NbWTe4 [Pmn21], -1.2% biaxial strain in the (100) plane; PBE; electronic DOS in a window of about ±0.4 eV centered on the Fermi energy 0.361 states/eV per atom
titanium dioxide [P6_222]; RPBE; mean atomic volume 20.3 Å3/atom; vs lab value: TiO2 (P42/mnm): volume 10.39 Å³/atom (300 K, diffraction)
ordered AlP0.2As0.4Sb0.4 [R3m]; LDA; enthalpy of formation -0.31 eV/atom
RbSn2AsBr2 [P-6m2], +2.25% shear strain between [1-100] and [11-20]; LAK (remark: doubtful: the cell may not be fully relaxed); energy relative to the unstrained structure 0.574 meV per atom; shear stress τ 0.238 GPa
YLuPBi [R3m]; MACE-MPA-0 (machine-learned potential); bulk modulus B0 67 GPa
MgZn5O6 [P3m1]; PBEsol (remark: doubtful: the differences between the cells may be largely numerical noise or rounding); conduction-band effective mass 0.18 m0
beryllium chloride [Fm-3m]; LDA; mean atomic volume 16.9 Å3/atom; vs lab value: BeCl2 (Ibam): volume 22.58 Å³/atom (diffraction)
hexagonal Fe3Sn, +1% biaxial strain in the (0001) plane; r2SCAN; total magnetic moment per atom 1.98 μB per atom; vs lab value: Fe3Sn (P63/mmc): net moment 1.7 μB/atom (at 2 K, by SQUID magnetometry, on a single crystal)
ZrSiC2 [P6_3mc]; PET-MAD-S 1.6+D3(BJ) (machine-learned potential); enthalpy of formation -0.11 eV/atom
ordered Ga0.5Al0.5Sb [P3m1]; SCAN; mean atomic volume 29.0 Å3/atom
PbSn4S5 [I4/mmm], -1.5% biaxial strain in the (001) plane; PET-OMAD-S (machine-learned potential); energy relative to the unstrained structure 5.723 meV per atom; average of the two in-plane principal stresses (tension taken as positive) -2.639 GPa
A15 Nb3Pb; LDA; mean atomic volume 18.5 Å3/atom; vs lab value: volume 18.30 Å³/atom (diffraction)
ordered Hf0.5Zr0.5O2 [I4_1/a], +0.5% uniaxial strain along [001]; r2SCAN; mean atomic volume 11.2 Å3/atom
PbSi2C2Sn [P3m1], -2.4% uniaxial strain along [0001]; rev-vdW-DF2; mean lateral strain ε_lat 0.110 %
Sn3S2Se4 [P-3m1]; HSE06@PBE; calculated lowest direct bandgap 1.614 eV
zinc-blende cadmium sulphide [F-43m], at 2 GPa; LDA; calculated lowest direct bandgap 0.991 eV; vs lab value: CdS (sphalerite, F-43m) at ambient pressure: band gap 2.4 eV